RbHgAuS2 (space group Cmme) | DFT (r2SCAN) | formation energy: -0.63 eV per atom
CsRbCdZn2O4 (space group Cm) | MACE-MPA-0+D3(BJ) (machine-learned potential) (remark: doubtful: the cell and its end members may not have kept one structure) | energy of mixing from Rb2CdZn2O4 and Cs2CdZn2O4 in the C2/m structure: 4.411 meV/atom
InSeI (space group C2/m) | DFT (LDA) | volume: 32.2 Å³ per atom; vs measured: InSeI (I41/a): volume = 36.45 Å³/atom (diffraction)
TiLi2 (space group P6/mmm) | DFT-PBEsol | resistivity times mean free path, ρλ (mean over directions): 9.652 10⁻¹⁶ Ω m² | resistivity times mean free path, ρλ (in the basal plane): 14.67 10⁻¹⁶ Ω m² | resistivity times mean free path, ρλ (along c): 5.732 10⁻¹⁶ Ω m² | Poisson's ratio (Hill average): 0.284 | longitudinal speed of sound in a polycrystal: 5.483 km/s | transverse speed of sound in a polycrystal: 3.009 km/s
SiC (space group Imm2), under 8 GPa | SCAN0 | volume: 10.7 Å³ per atom; vs measured: SiC (R3m) at ambient pressure: volume = 10.34 Å³/atom (diffraction)
HfSSe (space group P3m1), -4.5% (0001) biaxial strain | GW (G0W0@r2SCAN) | calculated band gap: 0.79 eV
TiNb3C2N2 (space group I4/mmm) | PET-MAD-S 1.6 (machine-learned potential) | lowest optical phonon at the zone centre (negative if imaginary): 57.60 cm⁻¹
wurtzite GaN | PET-OMAD-S+D3(BJ) (machine-learned potential) | mean lattice thermal conductivity at 300 K: 224.2 W/(m K) | lattice thermal conductivity across the c axis at 300 K: 223.9 W/(m K) | lattice thermal conductivity along the c axis at 300 K: 224.7 W/(m K) | mean lattice thermal conductivity at 300 K with a single isotope of each element: 293.2 W/(m K); vs measured: thermal conductivity = 2.3 W/(cm K) (wurtzite), thermal conductivity = 2 W/(cm K) (single crystal, 1e+18 carriers per cm³, in the basal plane, 298 K, n-type, laser flash), thermal conductivity = 200 W/(m K) (along c)